First-principles data

Crystal, Space group, System, Theory, Remark, Result, measured
orthorhombic Li2GeO3, Cmc2_1, -, DFT (PBE), doubtful, hole mass (harmonic mean over directions) 2.982 m_e, -
Ca2TiSnO6, P4/mmm, -, HSE03, -, theoretical smallest direct gap 3.824 eV, -
rutile-type SiO2, -, -, DFT (PBE), -, lattice constant a 4.234 Å; lattice constant c 2.693 Å; density 4.133 g/cm³; mean distance to the nearest neighbour 1.775 Å; shortest distance from O to its first shell of neighbours 1.775 Å; longest distance from O to its first shell of neighbours 1.837 Å, "a = 4.179, c = 2.665 Å (stishovite, 298 K, X-ray diffraction), density 4.28 g/cm³ (stishovite, calculated from X-ray cell)"
cubic HfO2, Fm-3m, at 6 GPa, DFT (LDA), -, theoretical band gap 3.79 eV, HfO2 (phase not stated) at ambient pressure: band gap 5.6 eV
IrCo3GeSi3, R3, -, PET-OMat-S (machine-learned potential), -, volume 12.0 Å³ per atom, -
Sr2TiNbS6, P4/mmm, -, DFT (PBE), -, density 3.775 g/cm³; mean distance to the nearest neighbour 2.582 Å; lattice constant a 4.817 Å; lattice constant c 9.638 Å; mean distance from the S site to its 2 nearest neighbours 2.409 Å, -
InBP2, P-4m2, -, PBE+D4, without LO-TO splitting, top optical phonon 643 cm⁻¹, -
rhombohedral In2O3, R3m, -, DFT (LDA), -, theoretical smallest direct gap 0.829 eV, "In2O3 (Ia-3): optical gap 3.7 eV (roughly, the onset of strong absorption, above a weak onset, at an unstated temperature)"
cubic CsHgBr3, Pm-3m, -, DFT (r2SCAN), -, lattice constant a 5.610 Å; density 5.392 g/cm³; mean distance to the nearest neighbour 3.037 Å; shortest distance from Hg to its first shell of neighbours 2.805 Å; longest distance from Hg to its first shell of neighbours 2.805 Å, a = 5.77 Å (perovskite)
cubic BaTiO3, Pm-3m, +1.5% biaxial strain in the (001) plane, hybrid DFT (HSE06), -, theoretical band gap 3.04 eV, "unstrained BaTiO3 (Pm-3m): band gap 3.41 eV (thermal gap from high-temperature equilibrium conductivity (above 600 C), conductivity minimum vs PO2)"
rock-salt SiC, Fm-3m, -, AM05, -, density of states within about 0.2 eV of the Fermi level 0.153 states/eV per atom; mean Fermi velocity 4.923 10⁵ m/s, -
Mn2NiAuSb2, R3m, -, LAK, -, net moment 1.51 μB per atom, -
tetragonal Cr3NbN4, P4/mmm, -, MACE-MPA-0 (machine-learned potential), -, elastic constant C44 24.76 GPa; Poisson's ratio (Hill average) 0.357; longitudinal speed of sound in a polycrystal 6.018 km/s; transverse speed of sound in a polycrystal 2.834 km/s; elastic Debye temperature 448.3 K, -
cubic Nb4CN3, Pm-3m, -, DFT (PBE), -, density of states within about 0.2 eV of the Fermi level 0.477 states/eV per atom; shear modulus (Hill average) 151.8 GPa; Young's modulus (Hill average) 391.1 GPa; elastic constant C11 629.5 GPa; elastic constant C12 147.7 GPa; elastic constant C44 110.4 GPa, -
WO3, P-421m, "+2.4% biaxial strain in the (001) plane, other dimensions held", DFT (r2SCAN), -, mean distance to the nearest neighbour 1.802 Å; shortest distance from O to its first shell of neighbours 1.799 Å; longest distance from O to its first shell of neighbours 2.109 Å, -
tetragonal TiNbN2, P4/mmm, -0.8% biaxial strain in the (001) plane, optB86b-vdW, -, volume 10.0 Å³ per atom, -